ordered HgSe0.75Te0.25 (R3m, no. 160), +2.4% biaxial strain in the (11-20) plane, other dimensions held
functional: PET-MAD-S 1.6 (machine-learned potential)
lowest q = 0 optical phonon frequency ν_opt (minus sign if imaginary): 17.95 cm-1

Sn8AgCuPd2 (I4/mmm, no. 139)
functional: HSE
formation enthalpy: -0.18 eV atom⁻¹

SnIrCoMn (Pmmm, no. 47)
functional: r²SCAN
remark: doubtful: it relaxed to a cell whose proportions differ from the given one's by over 8%
lowest q = 0 optical phonon frequency ν_opt (minus sign if imaginary): 93.04 cm-1

Bi3LaSc4O12 (P1, no. 1)
functional: MACE-MPA-0 (machine-learned potential)
Hill-averaged shear modulus G_H: 58.51 GPa
VRH Young's modulus: 147.2 GPa
highest Gamma-point phonon wavenumber of the calculated cell: 646.4 cm-1
ScBiO3–ScLaO3 mixing energy (Cc endmembers as reference): 6.501 meV per atom
Hill-averaged Poisson ratio: 0.258
isotropic aggregate V_P: 5.194 km/s

InRb2Br5 (P4/mmm, no. 123)
functional: optB88-vdW
formation enthalpy: -1.62 eV atom⁻¹

Se2S (C2, no. 5), +1% biaxial strain in the (010) plane, other dimensions held
functional: rVV10
remark: doubtful: it relaxed to a cell whose proportions differ from the given one's by over 8%; without LO-TO splitting
top zone-centre optical mode: 284 cm-1

A15 Nb3Te
functional: LAK
average volume per atom: 19.2 Å3/atom

ordered Hg0.6Zn0.4S0.8Te0.2 (R3m, no. 160)
functional: PET-MAD-S 1.6 (machine-learned potential)
bulk modulus B: 56 GPa

ZrSi3C4 (P-4m2, no. 115)
functional: GFN1-xTB (tight binding)
remark: without LO-TO splitting
top zone-centre optical mode: 715 cm-1

GeVAsO6 (P312)
functional: GGA-PBEsol
remark: doubtful: the cell is unstable against strain in DFT
elastic stiffness constant C11: 162.8 GPa
elastic stiffness constant C12: 217.1 GPa
elastic stiffness constant C13: 32.17 GPa
elastic stiffness constant C33: 82.24 GPa
elastic stiffness constant C44: 32.07 GPa

magnesium gallium selenide (I-42m, no. 121)
functional: GGA-PBEsol
computed band gap E_g: 1.13 eV
lab value: MgGa2Se4 (defect chalcopyrite-like, tetragonal, I-4): band gap = 2.96 eV (powder, 300 K, UV-Vis-NIR diffuse reflectance)

Co5Ni (P4/mmm)
functional: r²SCAN
lowest q = 0 optical phonon frequency ν_opt (minus sign if imaginary): 118.5 cm-1

GaPOSeS2 (P1, no. 1)
functional: GGA-PBEsol
static dielectric constant: 8.4

CaInCrF6 (P312), on the lattice of CaInVF6
functional: DFT-LDA
largest local magnetic moment (spin contribution): 2.704 μ_B

Ru3Mo (P63/mmc, no. 194), on the lattice of MoCo3
functional: WC
N(E) within ~0.2 eV of E_F: 0.754 states/eV per atom

InTa3 (P4/mmm, no. 123)
functional: HSE12s
computed band gap E_g: 0.00 eV

Al2AuTi3 (P4/mmm, no. 123), on the lattice of Ti3CuAl2
functional: DFT-LDA
N(E) within ~0.2 eV of E_F: 0.869 states/eV per atom

Tl2SrP2 (P63/mmc, no. 194)
functional: PET-OMAD-S (machine-learned potential)
bulk modulus B: 45 GPa

Be2Cd3SSe4 (R3m, no. 160)
functional: r²SCAN+rVV10+SOC
average volume per atom: 23.0 Å3/atom

Ag2AlBSe4 (I-4)
functional: GGA-PBEsol
elastic stiffness constant C44: 14.90 GPa
Hill-averaged Poisson ratio: 0.386
isotropic aggregate V_P: 4.148 km/s
aggregate shear-wave velocity V_S: 1.785 km/s
Debye temperature (elastic): 216.7 K

B3PAsSb (P3m1, no. 156)
functional: HSE
computed band gap E_g: 1.10 eV

IrFe5 (C2/m, no. 12)
functional: MGGAC
net magnetization: 2.42 μB per atom

barium indium tantalate (Fm-3m, no. 225)
functional: GGA-PBEsol
lowest q = 0 optical phonon frequency ν_opt (minus sign if imaginary): -35.37 cm-1

CdKI2Br (P4/mmm, no. 123)
functional: r²SCAN
computed E_g^dir: 1.027 eV

In2CuAuTe4 (I-4, no. 82)
functional: GGA-PBEsol
Hill-averaged shear modulus G_H: 18.19 GPa
VRH Young's modulus: 48.73 GPa
elastic stiffness constant C11: 65.34 GPa
elastic stiffness constant C12: 43.25 GPa
elastic stiffness constant C13: 43.20 GPa
elastic stiffness constant C33: 65.39 GPa

ordered Ga0.25Al0.75P0.75Sb0.25 (P3m1, no. 156)
functional: rev-vdW-DF2
elastic stiffness constant C44: 32.01 GPa
Hill-averaged Poisson ratio: 0.265
Vickers hardness H_V from an empirical formula: 5.850 GPa
isotropic aggregate V_P: 6.054 km/s
aggregate shear-wave velocity V_S: 3.424 km/s
Debye temperature (elastic): 398.9 K

ordered Cs0.25Rb0.5K0.25H (P4/mmm, no. 123)
functional: DD-RSH-CAM
computed E_g^dir: 4.898 eV

SnCoSm3 (Pm-3m, no. 221), on the lattice of La3CoSn
functional: PET-OMat-S (machine-learned potential)
lowest q = 0 optical phonon frequency ν_opt (minus sign if imaginary): 44.25 cm-1

ordered In0.25Al0.75P0.5Sb0.5 (R3m, no. 160), +1% biaxial strain in the (0001) plane
functional: GGA-PBEsol
lowest q = 0 optical phonon frequency ν_opt (minus sign if imaginary): 40.51 cm-1

1T-NbTe2 (P-3m1)
functional: r²SCAN+D3(BJ)
computed band gap E_g: 0.00 eV
lab value: NbTe2 (C2/m): band gap = 0 eV (a metal, no gap)

TiRb2Br4Cl2 (I4/mmm, no. 139)
functional: GGA-PBEsol
ε_∞ (isotropic average): 3.996
directionally averaged long-wavelength refractive index: 1.999

WMo6 (R-3m)
functional: GGA-PBEsol
elastic stiffness constant C33: 431.5 GPa
elastic stiffness constant C44: 141.4 GPa
Hill-averaged Poisson ratio: 0.307
isotropic aggregate V_P: 6.233 km/s
aggregate shear-wave velocity V_S: 3.289 km/s
Debye temperature (elastic): 440.2 K